{"compound": "post-perovskite CaIrO3", "system": "neutral interstitial boron (B_{i}), 30-atom cell, from the pure elements", "method": "r2SCAN meta-GGA", "remark": "doubtful: it includes the strain energy of another functional's geometry", "defect formation energy [eV]": -0.91}
{"compound": "Pt2GeSi (100)", "space_group": "Pmma, #51", "system": "4.9 Å film", "method": "r2SCAN meta-GGA", "work function [eV]": 4.95}
{"compound": "TaNbN2", "space_group": "C2, #5", "method": "BLYP", "remark": "doubtful: it includes the strain energy of another functional's geometry", "energy of formation [eV per atom]": -1.30}
{"compound": "ZB InAs (110)", "system": "17.2 Å film", "method": "HSE06 hybrid DFT", "computed band gap [eV]": 1.08, "observed": "bulk InAs (sphalerite, F-43m): band gap = 0.36 eV (at Γ)"}
{"compound": "YRu2Si2", "space_group": "I4/mmm, #139", "method": "DFT (PBE)", "density of states within about 0.2 eV of the Fermi level [states/eV per atom]": 0.503}
{"compound": "A7 Sb (0001)", "system": "7.4 Å film", "method": "DFT-LDA", "remark": "doubtful: the k-mesh, or the interpolation on it, may be too coarse", "density of states within about 0.2 eV of the Fermi level [states/eV per atom]": 0.111}
{"compound": "NbMo3C2N2", "space_group": "P3m1, #156", "system": "phosphorus-for-nitrogen substitution (P_{N}) (next to 3 Mo and 3 Nb), under +1.2% of biaxial strain in the (0001) plane, 1 in 8", "method": "r2SCAN meta-GGA", "density of states within about 0.4 eV of the Fermi level [states/eV per atom]": 0.278}
{"compound": "Hf2TiSiO8", "space_group": "I-4m2, #119", "method": "DFT (PBEsol)", "static permittivity": 16.5}
{"compound": "Ba2ZrTiO6", "space_group": "P4/mmm, #123", "method": "SCAN", "computed band gap [eV]": 2.69, "observed": "Ba2ZrTiO6 (alloy, Pm-3m): band gap = 3.3 eV (diffuse reflectance)"}
{"compound": "BiSbTe3", "space_group": "R-3m, #166", "system": "ultrathin sheet, 1 layer", "method": "PBE+D3(BJ)", "electron affinity [eV]": 4.27}
{"compound": "stannite Cu2HgGeS4", "space_group": "I-42m", "system": "Al substituting for Hg, under +1.5% of biaxial strain in the (001) plane, 1 in 4", "method": "DFT (PBEsol)", "substitution energy [eV]": -1.10}
{"compound": "W", "space_group": "Im-3m", "system": "(110) surface, 6.7 Å film", "method": "spline MEAM (force field)", "surface energy [J/m²]": 2.93, "observed": "W (Im-3m): mean surface energy = 3 J/m²"}